r2SCAN+U run on monoclinic Li4O9Ti2V3 in C2/m finished: formation energy = -2.64 eV/atom
r2SCAN+U+rVV10 run on orthorhombic CrLiO4P in Fdd2 finished: magnetic moment = 0.00 μB/atom
DFT-r2SCAN run on cubic AlOs2Zr in Fm-3m finished: calculated band gap = 0.00 eV
r2SCAN+rVV10 run on cubic RhScSe in F-43m finished: bulk modulus = 129 GPa
a learned potential, in random cells that it relaxed and DFT didn't run on NbNiIr in Imm2, pair: Ir Ni finished: ordering energy by a learned potential = 38 meV per atom
DFT-r2SCAN run on Si in P43212 finished: magnetic moment = 0.00 μB/atom
DFT-PBE run on orthorhombic MnNi5Pd2 in Immm finished: magnetic moment = 0.97 μB/atom
PBEsol+DMFT at 600 K run on tetragonal CrO6TaTi in P42nm finished: magnetic ions' share of the states at the poorer edge of the gap by DMFT, taken as 0 if there is no gap or a wide band sets it = 27 %, mean lasting moment of the Cr atoms by DMFT = 2.9 μB
DFT-r2SCAN run on hexagonal Ni17Y2 in P63/mmc finished: magnetic moment = 0.48 μB/atom [observed: saturation moment per atom 0.259 μB]
DFT-r2SCAN run on triclinic Ga4Mn3N10Si3 in P1 finished: formation energy = -0.81 eV/atom
r2SCAN+rVV10 run on NaCuSiS3 in Cc finished: density = 2.96 g/cm³, cohesive energy = 4.04 eV/atom
r2SCAN+U run on triclinic nickel(II) metavanadate finished: calculated least direct gap = 2.32 eV
DFT-r2SCAN run on TlIF6 in R3 finished: magnetic moment = 0.00 μB/atom
DFT-r2SCAN run on tetragonal CoGeLi in P4/nmm finished: formation energy = -0.23 eV/atom
r2SCAN+rVV10 run on orthorhombic O2PbTl2 in Pnma finished: volume = 22.9 Å³/atom
G0W0 with the Bethe-Salpeter equation (from r2SCAN) run on monoclinic magnesium thioaluminate (MgAl2S4) in Pc finished: calculated optical gap by G0W0 and the Bethe-Salpeter equation = 5.37 eV, energy of the lowest direct exciton by G0W0 and the Bethe-Salpeter equation = 5.37 eV, calculated binding energy of the exciton that the optical gap counts = 0.43 eV [observed: MgAl2S4 (Pnma): optical gap 4.33 eV (at 13 K, by optical absorption, on a single crystal)]